Simulation summary

crystal; space group; case; functional; remark; result; experimental value
ordered Si0.5Sn0.5; Cm, #8; -1% biaxial strain in the (010) plane; GGA-PBEsol; -; average volume per atom 26.4 Å^3/atom; -
rocksalt niobium monocarbide; Fm-3m, #225; -; GGA-PBE; -; average volume per atom 11.3 Å^3/atom; volume = 11.16 Å³/atom (diffraction)
NbTiN; Pmn21; on the lattice of HfTiN; r²SCAN; -; density of states within about 0.2 eV of the Fermi energy 0.591 states/eV per atom; -
KNbSe2; P63/mmc; -2% biaxial strain in the (0001) plane; HSE06@PBE; -; calculated lowest direct bandgap 1.696 eV; -
Hf2MoN3; P-3m1, #164; +1.2% biaxial strain in the (0001) plane; r²SCAN; doubtful; strain energy E_s 2.047 meV atom⁻¹; -
ordered CsAgSi0.5Ge0.5O3; C2, #5; -; GGA-PBE; -; effective mass of electrons 0.42 m₀; -
CuPt-ordered In0.5Ga0.5Sb; -; -1% uniaxial strain along [11-20]; PET-OMat-S (machine-learned potential); -; lowest optical phonon frequency at Γ (imaginary shown as negative) 30.81 cm^-1; -
tetragonal BiOI; P4/nmm; -0.8% biaxial strain in the (001) plane; PBE+D3(BJ); -; "lowest optical phonon frequency at Γ (imaginary shown as negative) 55.92 cm^-1; ε_∞ (isotropic average) 7.883; zero-frequency electronic refractive index (directional average) 2.808"; -
germanium(IV) nitride; P31c, #159; at 16 GPa; GGA-PBEsol; -; lowest optical phonon frequency at Γ (imaginary shown as negative) 101.7 cm^-1; -
ZnLu2S4; -; atomically thin sheet; GGA-PBE; doubtful: the smearing may have much effect on the result; E_vac − E_CBM 6.12 eV; -
ReSSe; P-6m2, #187; -; PBE+D3(BJ); -; lowest optical phonon frequency at Γ (imaginary shown as negative) 29.74 cm^-1; -
Sr2ZrSnO6; C2/m, #12; -; GGA-PBE; -; calculated band-gap energy 3.72 eV; -
BiSb3Se3Te3; R3m, #160; -1.6% uniaxial strain along [100]; B3LYP; -; calculated band-gap energy 0.95 eV; -
layered lithium niobite; -; +2% biaxial strain in the (11-20) plane; GGA-PBEsol; -; static dielectric constant ε_0 16.2; -
Ba4ZrSnO8; C2/m; -; SevenNet-0 (machine-learned potential); without LO-TO splitting; highest Γ-point phonon frequency 672 cm^-1; -
IrNi2Si6; Immm, #71; -; PET-OMat-S (machine-learned potential); -; bulk modulus K 163 GPa; -
WRe2S3Se3; -; atomically thin sheet, +1% biaxial strain in its plane; GGA-PBEsol; doubtful; E_vac − E_CBM 4.24 eV; -
Mg2YPO6; Cc, #9; -; MACE-MPA-0 (machine-learned potential); without LO-TO splitting; highest Γ-point phonon frequency 859 cm^-1; -
ordered Cd0.5Zn0.5S0.5Se0.5; P3m1, #156; +1.5% biaxial strain in the (0001) plane; HSE06@PBE; -; calculated band-gap energy 1.68 eV; Cd0.5Zn0.5S0.5Se0.5 (wurtzite, P63mc): band gap = 2.45 eV (film, 300 K, optical transmission)
ordered ZrS1.5Se0.5; P3m1, #156; on the lattice of Sn2S3Se; GGA-PBE; -; calculated band-gap energy 0.60 eV; -
SiO2; P6222; +1% uniaxial strain along [1-100]; PBE+D3(BJ); -; effective mass of electrons 0.53 m₀; SiO2 (amorphous): electron mass = 0.5 m_e (film, tunnelling effective mass, thermally grown thin oxide, Fowler-Nordheim tunnelling)
ordered MnSe0.5Te0.5; P-6m2, #187; -; GGA-PBEsol; -; lowest optical phonon frequency at Γ (imaginary shown as negative) 97.92 cm^-1; -
PbBi2RuO6; R32; at 6 GPa; mBJ; -; magnetic moment per atom 0.20 μ_B/atom; -
2H-CuInO2; P63/mmc; -; GGA-PBE; -; calculated band-gap energy 0.40 eV; -